Computed values

Task: estimate the PBE0@PBE result for a 2D form of 4H-tin(IV) sulfide in P6$_{3}$mc, no. 186 (1L nanosheet).
Answer: computed band gap 3.10 eV
In the lab, bulk SnS2 (4-layer polytype, P63mc) shows a band gap of 2.22 eV (optical absorption).

Q: What does PBEsol+D3 give for the (100) surface plane of tetragonal Al$_{2}$NP in P$\bar{4}$m2, no. 115 (t$_{film}$ = 12.4 Å)?
A: The ionization energy is 4.73 eV.

Q: What does PBE+D3(BJ) give for the point defect $\mathrm{Br_{Se}}$ in hexagonal MoSe$_{2}$Te$_{2}$Ti in P$\bar{6}$m2, no. 187 (biaxially strained by -0.8% in the ordered crystal's own (0001) plane, 1 out of 8) (remark: doubtful)?
A: The density of states within about 0.4 eV of the Fermi level is 0.691 states/eV per atom.

Task: estimate the DFT-r2SCAN result for the point defect $\mathrm{F_{i}}^{0}$ in NaCl-type cesium fluoride (32-atom host supercell).
Answer: largest shift of a host atom 0.226 Å

Task: estimate the PBE+D3(BJ) result for monoclinic TiSnSe$_{4}$ (titanium tin selenide) in P2/m, no. 10.
Answer: lattice constant a 5.842 Å, lattice constant b 3.637 Å, lattice constant c 6.580 Å, density 5.731 g/cm³, mean distance to the nearest neighbour 2.596 Å and β of the conventional cell 90.27 °

Q: What does DFT-r2SCAN give for P substituting for Te in RhTe2 in Pa-3 (1 in 16)?
A: The density of states within about 0.4 eV of the Fermi level is 0.576 states/eV per atom.

Q: What does vdW-DF-C09 give for Bi4Se5S in Pm?
A: The energy of mixing from Bi2Se3 and Bi2S3 in the R-3m structure is 7.223 meV/atom.

Task: estimate the r2SCAN+D3(BJ) result for monoclinic InGaO$_{3}$ (indium gallium oxide) in Cm, no. 8 (remark: doubtful: it includes the strain energy of another functional's geometry).
Answer: formation energy -1.93 eV/atom

Q: What does PET-OMat-S (machine-learned potential) give for CoAg in P-6m2?
A: The elastic constant C44 is 31.98 GPa.

Task: estimate the rVV10 result for the point defect $\mathrm{V_{Se}}^{0}$ in hexagonal ordered W$_{0.5}$Mo$_{0.5}$SeTe in P$\bar{6}$m2, no. 187 (supercell size: 24 atoms, reference: pure elements).
Answer: formation energy 3.42 eV

Task: estimate the DFT-PBE result for the point defect $\mathrm{N_{i}}^{0}$ in tetragonal ordered Hf$_{0.25}$Zr$_{0.25}$Ti$_{0.5}$N in I$\bar{4}$m2, no. 119 (32-atom host supercell).
Answer: density of states within about 0.4 eV of the Fermi level 0.373 states/eV per atom

Q: What does r2SCAN+D3(BJ) give for a 2D form of monoclinic SSb$_{6}$Se$_{4}$Te$_{4}$ in Cm, no. 8 (1L nanosheet)?
A: The cleavage energy is 0.33 J/m2.

Task: estimate the DFT-PBEsol result for the (11$\bar{2}$0) surface plane of hexagonal AuCuSn$_{2}$ intermetallic in P$\bar{6}$m2, no. 187 (t$_{film}$ = 4.2 Å).
Answer: surface energy 0.81 J/m2

Task: estimate the PBE+D3(BJ) result for a 2D form of rhombohedral yttrium monochloride in R$\bar{3}$m, no. 166 (3L).
Answer: mean distance to the nearest neighbour 2.762 Å, height between the outermost atoms 25.06 Å and mean spacing of the layers 9.350 Å

Q: What does PBE+D3(BJ) give for monoclinic Hf$_{3}$S$_{5}$Se$_{3}$W in Pm, no. 6?
A: The volume is 21.3 Å³/atom.

Q: What does DFT-r2SCAN give for tetragonal Cl$_{2}$CsISn in P4/mmm, no. 123?
A: The formation energy is -1.45 eV/atom.